With HISS, we obtain for a (100) surface slab of K2NaScF6 (approximately 12 Å thick) a computed lowest direct bandgap of 7.896 eV.
With HSEsol, we obtain for a sheet of Ga6Te5Se (Cm) (1 layer) a computed lowest direct bandgap of 2.098 eV.
With GW (G₀W₀@r2SCAN), we obtain for SnZnTe2 (P63mc) a computed lowest direct bandgap of 0.956 eV.
Calculations on the (110) surface of Cd2OS (I-42d) (7.7 Å film) with vdW-DF3-opt1 yield a computed lowest direct bandgap of 0.982 eV.
With HSE06, we obtain for a (110)-oriented surface of ordered AlP0.5As0.5 (I-42d) (7.9 Å thick layer) a computed lowest direct bandgap of 2.255 eV.
With HSE06, we obtain for a (100)-oriented surface of Ca2CdBi2 (Cmc21) (7.1 Å thick layer) a computed lowest direct bandgap of 0.574 eV.
Experiment gives In0.5Al0.5N (alloy, wurtzite, P63mc) an optical gap of 2.56 eV (film, sputtered on sapphire, degenerate n-type 10^20-10^21 cm-3, Burstein-Moss shifted). With TPSS, we obtain for a (010)-oriented surface of ordered In0.5Al0.5N (Pna21) (10.0 Å thick layer) a computed lowest direct bandgap of 1.379 eV.
Calculations on AgAsO3 (R-3) with HISS yield a computed lowest direct bandgap of 2.972 eV.
Calculations on a two-dimensional (2D) nanosheet of ZrSn4S2Se8 (Cm) (N = 2 layers) with r2SCAN-L yield a computed lowest direct bandgap of 0.890 eV.
Calculations on KCdSbCl6 (P312) with N12 yield a computed lowest direct bandgap of 3.571 eV.
Calculations on Li2RaSnSe4 (I-42m) with HSE06 yield a computed lowest direct bandgap of 2.751 eV.
Experiment gives bulk SrCuSF (P4/nmm) a band gap of 3.1 eV. Calculations on a (100)-oriented surface of SrCuSF (P4/nmm) (17.5 Å thick layer) with HSE06 yield a computed lowest direct bandgap of 2.612 eV.
With HSE06, we obtain for a two-dimensional (2D) nanosheet of In2PbF4 (I4/mmm) (N = 4 layers) a computed lowest direct bandgap of 2.310 eV.
With HSEsol, we obtain for BaCuBiSe3 (P21/m) a computed lowest direct bandgap of 1.467 eV.
With r2SCAN, we obtain for a (010)-oriented surface of Rb2CdZn2S4 (C2/m) (5.8 Å thick layer) a computed lowest direct bandgap of 0.877 eV.
With optPBE-vdW, we obtain for a (11-20)-oriented surface of CaMg2PBi (P3m1) (8.9 Å thick layer) a computed lowest direct bandgap of 0.858 eV.
Calculations on the (111) surface of Mg8SiSn3 (Pm-3m) (7.7 Å film) with HSE06 yield a computed lowest direct bandgap of 0.850 eV.
With TASK, we obtain for a two-dimensional (2D) nanosheet of SnSSe (P2/m) (N = 2 layers) a computed lowest direct bandgap of 1.721 eV.
Calculations on a (100)-oriented surface of ordered InP0.4As0.2Sb0.4 (Imm2) (4.4 Å thick layer) with HISS yield a computed lowest direct bandgap of 2.230 eV.
With LDA, we obtain for a (110)-oriented surface of ordered PbSn2S1.5Se1.5 (P2/m) (3.6 Å thick layer) a computed lowest direct bandgap of 0.314 eV.
Calculations on a sheet of Sb6S4Te5 (Cm) (2 layers) with HSE06+D3(BJ) yield a computed lowest direct bandgap of 0.906 eV and a directional harmonic mean hole mass ⟨1/mh*⟩⁻¹ of 0.638 m_e.
With HSE06, we obtain for a (110)-oriented surface of InBN2 (I-42d) (6.3 Å thick layer) a computed lowest direct bandgap of 2.166 eV.
With HSE06, we obtain for a (001)-oriented surface of SrGeN2 (P21/c) (5.2 Å thick layer) a computed lowest direct bandgap of 2.350 eV.
With HSE06, we obtain for the (100) surface of BaSrMg2Bi4 (I4mm) (9.3 Å film) a computed lowest direct bandgap of 0.155 eV.
With HSE06, we obtain for a (010)-oriented surface of BiGaSe3 (P21/m) (3.9 Å thick layer) a computed lowest direct bandgap of 2.955 eV.
Calculations on Pb3SnS3Se (R3m) with HISS+SOC yield a computed lowest direct bandgap of 0.259 eV.
Calculations on ordered Mg0.4Zn0.6S0.2Se0.8 (Imm2) with PBEsol yield a computed lowest direct bandgap of 1.682 eV.
With HISS+SOC, we obtain for Ag2HgSiSe3Te (Cm) a computed lowest direct bandgap of 1.111 eV.
Calculations on the (010) surface of K3Na2I5 (Immm) (10.3 Å film) with HSE06 yield a computed lowest direct bandgap of 4.792 eV.
With HISS, we obtain for the (110) surface of Cs5F4Cl (C2/m) (8.1 Å film) a computed lowest direct bandgap of 6.086 eV.
When bulk Nb2O5 (orthorhombic, Pbam) is measured, the band gap is 3.5 eV. Calculations on a (010)-oriented surface of R-Nb2O5 (7.6 Å thick layer) with HSE06 yield a computed lowest direct bandgap of 4.519 eV.
Calculations on the (100) surface of BaMg2O3 (Immm) (8.9 Å film) with HISS yield a computed lowest direct bandgap of 4.200 eV.